First-principles data

orthorhombic BaAgCuS2 (space group Cmme); DFT (PBEsol); bulk modulus B0: 61 GPa
B2 PdAl (space group Pm-3m); PET-OMAD-S (machine-learned potential); bulk modulus B0: 154 GPa
cubic TiNiZnIn (space group F-43m); PET-OMat-S (machine-learned potential); bulk modulus B0: 117 GPa
monoclinic CdPb5S6 (space group C2/m); DFT (PBEsol); bulk modulus B0: 61 GPa
monoclinic Cu4Cd2Si2Te3S5 (space group Pm); SevenNet-l3i5+D3(BJ) (machine-learned potential); bulk modulus B0: 64 GPa
Mn3Fe3Ni4 (space group P4/mmm); PET-OMat-S (machine-learned potential); bulk modulus B0: 108 GPa
rhombohedral Ta5V2C7 (space group R-3m); DFT (PBEsol); bulk modulus B0: 332 GPa
monoclinic Ga8PAs6Sb (space group Cm); DFT (PBEsol); bulk modulus B0: 67 GPa
tetragonal Ga2S5 (space group I4/m); PET-MAD-S 1.6 (machine-learned potential); bulk modulus B0: 31 GPa
cubic Ta3NbC4 (space group Pm-3m); PET-OMAD-S (machine-learned potential); bulk modulus B0: 299 GPa
orthorhombic TaMoRhCo (space group Fmmm); DFT (PBEsol); bulk modulus B0: 268 GPa
monoclinic BaSr3Zn2 (space group C2/m); DFT (PBEsol); bulk modulus B0: 15 GPa
Co4Pt6Ni2Cu3Au (space group P1); EAM (force field); bulk modulus B0: 199 GPa
cubic magnesium selenide (space group I-43m); hybrid DFT (HSE06); bulk modulus B0: 36 GPa [experimental value: MgSe (Fm-3m): bulk modulus 62.8 GPa (powder, energy-dispersive X-ray diffraction under pressure)]
Y2ScIrGa3Sn2 (space group Amm2); DFT (PBEsol); bulk modulus B0: 88 GPa
tetragonal BaIr2BAs (space group I4mm); PET-OMAD-S (machine-learned potential); bulk modulus B0: 91 GPa
orthorhombic Sc5SbSe4 (space group Immm); DFT (PBEsol); bulk modulus B0: 86 GPa
monoclinic HfZr3Pd4Ge4 (space group Cm); PET-OMAD-S (machine-learned potential); bulk modulus B0: 140 GPa
La2Y6AgAu3 (space group I4mm); DFT (PBEsol); bulk modulus B0: 54 GPa
CaMgBi (space group I4/mmm); DFT (PBEsol); bulk modulus B0: 41 GPa
tetragonal CaPt2Ga2 (space group P4/nmm); PET-MAD-S 1.6 (machine-learned potential); bulk modulus B0: 94 GPa
monoclinic Au5Sn2Sb2 (space group C2/m); DFT (r2SCAN); bulk modulus B0: 76 GPa
tetragonal Li4NpO5 (space group I4/m); MACE-MPA-0 (machine-learned potential); bulk modulus B0: 80 GPa
rhombohedral CoNiAl6 (space group R3m); MACE-MPA-0 (machine-learned potential); bulk modulus B0: 107 GPa